{"formula": "CaFe2TiO6", "sg": "R3", "xc": "PBEsol", "formation enthalpy [eV per atom]": -2.2}
{"formula": "Mo₂SSe₃", "sg": "Imm2", "case": "biaxially strained by +1% in the (010) plane", "xc": "LDA", "direction-averaged hole mass m_h (harmonic mean) [mₑ]": 0.766, "energy relative to the unstrained structure [meV/atom]": 2.977, "mean in-plane stress (negative in compression) [GPa]": 2.429}
{"formula": "B19 WIr", "experiment": "a = 4.452, b = 2.76, c = 4.811 Å (on the paper's own axes)", "xc": "PBEsol", "unit cell dimension a [angstrom]": 4.440, "unit-cell edge length b [angstrom]": 2.761, "unit-cell parameter c [angstrom]": 4.811, "mass density [g/cm^3]": 21.17, "average nearest-neighbor distance ⟨d_NN⟩ [angstrom]": 2.714}
{"formula": "ZrV₄N₅", "sg": "I4/mmm", "xc": "PBE", "remark": "doubtful: it includes the strain energy of another functional's geometry", "formation enthalpy [eV per atom]": -1.1}
{"formula": "AlBSb₂", "sg": "P3m1", "xc": "PET-OMat-S+D3(BJ) (machine-learned potential)", "V/N [Å^3/atom]": 23}
{"formula": "B2 BePd", "sg": "Pm3̄m", "experiment": "volume 11.13 Å³/atom (diffraction)", "xc": "PBE", "V/N [Å^3/atom]": 11}
{"formula": "Ir₂PtPdSi₄", "sg": "Pm", "xc": "r2SCAN", "electronic DOS in a window of about ±0.2 eV centered on the Fermi energy [states/eV per atom]": 0.134}
{"formula": "EuBi₂O₄Br", "sg": "P4/mmm", "case": "biaxially strained by -2.4% in the (001) plane", "experiment": "unstrained EuBi2O4Br (P4/mmm): volume 17.46 Å³/atom (diffraction)", "xc": "PBE", "V/N [Å^3/atom]": 18}